Calculated properties

compound & space group & experimental value & method & atomic volume [Å^3/atom] \\
\hline
GeSb2Te4 & R-3m & - & DFT-PBE & 31.2 \\
B3 magnesium monosulfide & - & MgS (Fm-3m): volume 17.61 Å³/atom (diffraction) & DFT-PBE & 23.1 \\